Simulation summary

| Crystal | Space group | System | experiment | Functional | Remark | Result |
|---|---|---|---|---|---|---|
| BaIn4Se7 | Pmn2_1, orthorhombic | - | - | r2SCAN | - | formation energy per atom -0.99 eV atom⁻¹ |
| PbSn3O8 | P2, monoclinic | - | - | r2SCAN+rVV10 | - | atomic volume 12.2 Å^3/atom |
| Heusler Cu2HfAl(211) | Fm-3m, cubic | - | - | PBEsol | - | work function 4.02 eV |
| Ga8Sn3Te17 | Pm, monoclinic | - | - | r2SCAN+rVV10 | - | formation energy per atom -0.28 eV atom⁻¹ |
| Ti3CN | R3m, rhombohedral | - | - | PBEsol | - | atomic volume 11.3 Å^3/atom |
| CaFeB4 | Pbam | - | - | r2SCAN | - | total magnetic moment per atom 0.00 μ_B/atom |
| PdPo(11-20) | P6_3/mmc, hexagonal | - | - | r2SCAN | - | work function 4.50 eV |
| CsWO3 | Pm-3m, cubic | - | - | r2SCAN | the magnetic order is undecided | largest atom-resolved magnetic moment 0.05 μB; magnetization 0.02 T; magnitude of the spin polarisation P at the Fermi energy 3 %; E(lowest non-FM order) − E(FM) 1 meV per magnetic atom |
| TlCu2VTe4 | Cc | temperature: 600, bands: hse06, carriers: holes, doping: 19 | - | r2SCAN's bands fitted to HSE06's (with spin-orbit coupling) | - | E_CBM − E_VBM of the bands used (HSE06+SOC) 0.85 eV |
| MgAl2Te4 | Amm2, orthorhombic | - | - | HSE06 | - | calculated bandgap 1.34 eV |
| Be2GeO4 | I-42d, tetragonal | bands: hse06, direction: fastest, kelvin: 300, field: 100, length: 50 | - | ensemble Monte Carlo (on r2SCAN's valleys corrected by HSE06) | - | maximum electron drift velocity 2.21 10⁷ cm/s; field required for 90% of maximum electron velocity 760 kV/cm; threshold field E_th for peak electron velocity 1200 kV/cm; electron drift velocity reduction from E_peak to 2E_peak 22 %; drift velocity of electrons in an electric field of 100 kV/cm 0.99 10⁷ cm/s; average electron energy at 100 kV/cm 0.058 eV |
| ordered In0.2Al0.8Sb | I-4, tetragonal | carriers: holes | - | PBEsol, with HSE06's band energies | - | μ_h (best axis, full matrix elements) 490 cm²/(V s); μ_p in the basal plane of a uniaxial (tetragonal, trigonal or hexagonal) crystal 490 cm²/(V s); hole mobility parallel to the c axis of a uniaxial crystal 460 cm²/(V s); weighted mobility of holes 220 cm²/(V s); hole momentum relaxation time 100 fs; magnitude of the Seebeck coefficient at a hole concentration of 10¹⁸ cm⁻³ in that model 380 μV/K |
| KCaAg8Au2 | Pmmm, orthorhombic | - | - | PBEsol | - | formation energy per atom -0.14 eV atom⁻¹ |
| Ruddlesden-Popper Ba2ZrO4 | - | - | - | r2SCAN+rVV10 | - | bulk modulus B 121 GPa |
| RbNaMgCl4 | Pnma | - | - | r2SCAN | - | shear modulus of elasticity 5 GPa; Young's modulus E 13 GPa |
| CsMgBi(110) | P2_13, cubic | - | - | r2SCAN | - | IP 2.56 eV |
| Zn(NH2)F | I4mm, tetragonal | - | - | r2SCAN | - | calculated lowest direct bandgap 3.59 eV |
| KBa4Be2Ti2B6O18ICl2 | P4_2nm, tetragonal | - | - | r2SCAN | - | density 3.93 g/cm³; cohesion energy 6.18 eV atom⁻¹ |
| MnCoGe2 | P2_1, monoclinic | double counting: fixed, bands: r2scan, kelvin: 600 | - | r2SCAN+DMFT at 600 K with a fixed double counting | - | sensitivity of the electrical resistivity to a factor-of-ten decrease in the assumed scattering rate 3 %; paramagnetic DMFT electronic thermal conductivity at 600 K 5.9 W/mK |
| samarium mononitride (SmN) | P6_3mc, hexagonal | - | SmN (Fm-3m): optical gap 1.3 eV (give or take 0.1, at an unstated temperature, by optical reflection and transmission, on a polycrystalline film) | HSE06 | 4f levels left out | calculated bandgap 1.80 eV |
| post-perovskite CaPtO3 | - | - | - | DD-RSH-CAM with spin-orbit coupling | - | offset of the lowest direct gap above the band gap calculated with DD-RSH-CAM 0.07 eV |
| Na2TiSe3(131) | C2/m, monoclinic | - | - | r2SCAN+rVV10 | - | surface energy per unit area 0.35 J/m^2 |
| Ir5Al3 | P4/mmm | - | - | r2SCAN | - | total magnetic moment per atom 0.00 μ_B/atom |
| CsHf2Zr4As3Te6 | C2/m, monoclinic | - | - | PBEsol | - | density 6.19 g/cm³; energy above the convex hull of competing phases -33 meV atom⁻¹; electronic DOS g(E_F) 0.39 per eV per atom |